First-principles data

Calculations on Rh$_{3}$AgB$_{4}$ [Pmm2, #25] with PET-OMAD-S (machine-learned potential) (remark: doubtful: it relaxed to a cell whose proportions differ from the given one's by over 8%) yield a bulk elastic modulus of 247 GPa. With rigid-ion Morse (force field), we obtain for Ca$_{2}$TiSnO$_{6}$ [Pmm2, #25] (remark: doubtful: the cell is unstable against strain in DFT) a bulk elastic modulus of 167 GPa. With SevenNet-l3i5 (machine-learned potential), we obtain for CdSnSi$_{2}$O$_{6}$ [C2/c, #15] a bulk elastic modulus of 87 GPa. Calculations on ordered HgSe$_{0.75}$Te$_{0.25}$ [P3m1, #156] with DFT (PBEsol) yield a bulk elastic modulus of 48 GPa. With PET-OMat-S (machine-learned potential), we obtain for YCl$_{3}$ [Pm$\bar{3}$m, #221] a bulk elastic modulus of 36 GPa. Calculations on Cr$_{2}$MoO$_{9}$ [Cmmm, #65] with PET-OMat-S (machine-learned potential) yield a bulk elastic modulus of 101 GPa. In experiments on VSi2 (P6422), the bulk modulus is 167.2 GPa (single crystal, Hill average of measured single-crystal elastic constants). Calculations on C40 VSi$_{2}$ with MACE-MPA-0 (machine-learned potential) yield a bulk elastic modulus of 225 GPa. With DFT (PBEsol), we obtain for GaBNP [P3m1, #156] a bulk elastic modulus of 167 GPa. With SevenNet-l3i5 (machine-learned potential), we obtain for Sn3SiC4 [P-43m] a bulk elastic modulus of 133 GPa. With MACE-MPA-0 (machine-learned potential), we obtain for WMoN2 [P-3m1] a bulk elastic modulus of 451 GPa. With rigid-ion Morse (force field), we obtain for ordered Si$_{0.5}$Ge$_{0.5}$O$_{2}$ [Cmmm, #65] a bulk elastic modulus of 295 GPa. Experiment gives Ti (P63/mmc) a bulk modulus of 108.4 GPa (α). Calculations on alpha-Ti [P6$_{3}$/mmc, #194] with PET-OMat-S (machine-learned potential) yield a bulk elastic modulus of 108 GPa. Experiment gives unstrained TiC (Fm-3m) a bulk modulus of 254 GPa. Calculations on rock-salt TiC [Fm$\bar{3}$m, #225] (constrained to the TiN lattice) with AM05 yield a bulk elastic modulus of 338 GPa. Calculations on MgSn$_{7}$O$_{8}$ [I4mm, #107] with MACE-MPA-0+D3(BJ) (machine-learned potential) yield a bulk elastic modulus of 59 GPa. Calculations on ordered In$_{0.5}$Al$_{1.5}$NP [Pm, #6] with DFT (PBE) yield a bulk elastic modulus of 110 GPa. With MACE-MPA-0 (machine-learned potential), we obtain for NbGaP [P$\bar{6}$2m, #189] a bulk elastic modulus of 153 GPa.